The point defect Cl_{Se} in 1T-PtSe2 [P-3m1] (1 in 18) was studied in PBE+D3(BJ), where its mean density of states in a window of roughly ±0.4 eV centred on EF equals 0.305 states/eV per atom.
Experimentally, GeO2 (P42/mnm) has a volume of 9.23 Å³/atom (diffraction). Within rigid-ion Morse (force field), α-PbO2-type GeO2 is found to have an atomic volume of 9 Å³/atom.
Within DFT (PBEsol), a (001) film of AgCuSn (about 13 Å thick, with Au for the outermost Sn) is found to have a mean NN distance of 2.653 Å, a thickness excluding van der Waals radii of 9.695 Å and a substituent–host nearest-neighbor distance in the film of 2.606 Å.
the YScN2 (100) surface [P4/nmm] (10.1 Å film) was studied in SCAN, where its E_vac − E_CBM equals 2.2 eV.
Within HSE06@PBE, a nanosheet of Bi3SbTe6 [Cm] (1 layer) is found to have an ionization potential of 5.5 eV.
A slab cut parallel to the (110) plane of LaCu2In (about 7 Å thick) was studied in DFT (PBEsol), where its mean density of states in a window of roughly ±0.2 eV centred on EF equals 0.636 states/eV per atom.
Within DFT (PBEsol), the PtGe2 (010) surface [Pnnm] (15.5 Å film) is found to have a mean NN distance of 2.480 Å, a geometric slab thickness excluding atomic radii of 13.87 Å and a shortest interatomic contact of 2.442 Å.
A sheet of SnBiSbTe4 [R3m] (1 layer) was studied in LAK (remark: doubtful), where its ionization potential equals 4.9 eV.
Within PBE+rVV10L, the neutral point defect V_{As} (site 2 of 5) in In2Al4NAs5 [P3m1] (36-atom cell, from the pure elements) (remark: doubtful: it includes the strain energy of another functional's geometry) is found to have an E_f of 3.3 eV.
The (110) surface of pyrite-type ZnSe2 [Pa-3] (4.4 Å film) was studied in PET-OMat-S (machine-learned potential), where its surface energy γ equals 0.2 J/m2.
Within HSE06@PBE, a nanosheet of In2Sb2Se3Te3 [Cm] (1 layer) is found to have a theoretical band gap of 0.9 eV.
Within PET-OMat-S (machine-learned potential), Pb2SnGeCl8 [P2/m] (remark: doubtful: the cell and its end members may not have kept one structure) is found to have a mixing enthalpy with respect to R-3m PbSnCl4 and R-3m PbGeCl4 of 2.348 meV/atom.
Within DFT (PBEsol), Co2NiSi6 [P-3m1] is found to have a mean density of states in a window of roughly ±0.2 eV centred on EF of 0.238 states/eV per atom.
the In2AlSb2As (11-20) surface [P3m1] (4.4 Å film) was studied in r²SCAN+rVV10 (remark: doubtful: it includes the strain energy of another functional's geometry), where its surface energy γ equals 0.5 J/m2.
Within DFT (PBE), the neutral point defect C_{Si} (site 5 of 6) in MoSi3C4 [Cm] (32-atom cell, from the pure elements) is found to have an E_f of 4.2 eV.
Within r²SCAN+D3(BJ), a nanosheet of orpiment (As2S3) [P21/c] (2 layers) is found to have a cleavage energy Ecl of 0.3 J/m2.
the Ni2AgSn (110) surface [Fm-3m] (4.3 Å film) was studied in BLYP, where its theoretical band gap equals 0.0 eV.
the TiFeB2 (100) surface [Pmn21] (6.0 Å film) was studied in DFT (PBE) (remark: not the ground state), where its mean NN distance equals 1.962 Å, its geometric slab thickness excluding atomic radii equals 4.626 Å and its shortest interatomic contact equals 1.736 Å.
Within DFT (PBEsol), the Ga3P2Sb (11-20) surface [P3m1] (8.0 Å film) is found to have a mean NN distance of 2.386 Å, a geometric slab thickness excluding atomic radii of 7.234 Å and a shortest interatomic contact of 2.318 Å.
Within DFT (PBE), Y2ScIn3AlGaN8 [Cm] is found to have an atomic volume of 12 Å³/atom.
The neutral point defect V_{C} (next to 2 Si and 2 Ta) in TiSiTaC3 [Imm2] (30-atom cell) was studied in DFT (PBE), where its mean density of states in a window of roughly ±0.4 eV centred on EF equals 0.373 states/eV per atom.
Within DFT (PBE), Ta2WPtGe4 [Pm] is found to have a density of 12.98 g/cc, a mean NN distance of 2.590 Å, a lattice parameter a of 4.812 Å, a cell length b of 4.473 Å, a c lattice constant of 6.178 Å and a β angle of the conventional unit cell of 97.30 deg.
the CdZnSSe (11-20) surface [P3m1] (6.1 Å film) was studied in DFT (PBEsol), where its ionization potential equals 6.0 eV.
The (100) surface of WRuN [P4/nmm] (4.2 Å film) was studied in DFT (PBE), where its workfunction equals 4.6 eV.
Within GFN1-xTB (tight binding), WZrS3Se [P3m1] (remark: doubtful: it relaxed to a cell whose proportions differ from the given one's by over 8%) is found to have a mean density of states in a window of roughly ±0.4 eV centred on EF of 0.363 states/eV per atom.
the Au5CuSn6 (10-10) surface [P-3m1] (11.2 Å film) was studied in r2SCAN meta-GGA, where its workfunction equals 4.5 eV.
The point defect Ca_{Lu} in LuH3O3 [P63] (1 in 4) was studied in r2SCAN meta-GGA, where its cell spin magnetic moment equals 0.955 μB and its maximum site-projected spin moment equals 0.074 μB.
Within HSE06@PBE, the MgHg2Te3 (100) surface [I-4m2] (6.9 Å film) is found to have an E_vac − E_CBM of 3.8 eV.
Within WC, the point defect Bi_{Te} in FeTeS [Pmn21] (12.5% Bi) (remark: doubtful: the moment doesn't fit the electron count, so bands are partly filled on this k-mesh) is found to have a cell spin magnetic moment of 0.600 μB and a maximum site-projected spin moment of 0.115 μB.
Within SevenNet-0 (machine-learned potential), the chalcopyrite AgGaSe2 (110) surface [I-42d] (4.2 Å film) is found to have a surface energy γ of 0.2 J/m2.
As measured, Al2O3 (phase not stated) has an electron affinity of 1.92 eV. the theta-Al2O3 (001) surface (5.5 Å film) was studied in BLYP, where its E_vac − E_CBM equals 3.3 eV.
TiMoSe4 [P-6m2] was studied in DFT-LDA, where its mean density of states in a window of roughly ±0.4 eV centred on EF equals 0.282 states/eV per atom.